First-principles data

rhombohedral LuInO3 (space group R-3, rhombohedral); DFT (r2SCAN); mean atomic volume: 13.3 Å3/atom
hexagonal TaMoN2 (space group P6_3/mmc, hexagonal); PET-OMAD-S (machine-learned potential); E_form: -0.97 eV per atom
4H-Ge; PET-OMat-S (machine-learned potential); mean atomic volume: 24.0 Å3/atom; vs experimental value: Ge (Fd-3m): volume 22.64 Å³/atom (298 K, diffraction)
MgZnO2 (space group P3m1), (11-20) surface, 6.5 Å film; DFT-PBEsol; EA: 3.55 eV
cubic perovskite BaSnO3; optB88-vdW (remark: doubtful); Voigt–Reuss–Hill shear modulus: 95.78 GPa; modulus of elasticity (Hill average): 235.2 GPa; c11: 270.9 GPa; c12: 80.64 GPa; c44: 96.23 GPa; isotropic Poisson ratio (VRH): 0.228; vs experimental value: shear modulus 99.9 GPa (cubic, ceramic), Young's modulus 244 GPa (ceramic, 298 K, 95% dense), Poisson's ratio 0.22 (ceramic, 298 K, 95% dense, derived from measured E and G)
triclinic ordered In0.5Ga0.5Se0.75Te0.25 (space group P1, triclinic), neutral Se on the Te site (Se_{Te}), 32-atom supercell, +1% in-plane biaxial strain, (100)-oriented in the ordered crystal's frame; PBE+D3(BJ); computed HOMO-LUMO gap: 0.177 eV
CoNiCu (space group P3m1), (11-20) surface, 6.2 Å film; DFT-PBEsol; WF: 4.55 eV
(100)-oriented monoclinic NbAs2 surface (space group C2/m, monoclinic), 8.2 Å thin film; DFT-PBE; avg. NN distance r_NN: 2.639 Å; film thickness t from the outermost nuclear positions: 6.478 Å; shortest interatomic distance: 2.583 Å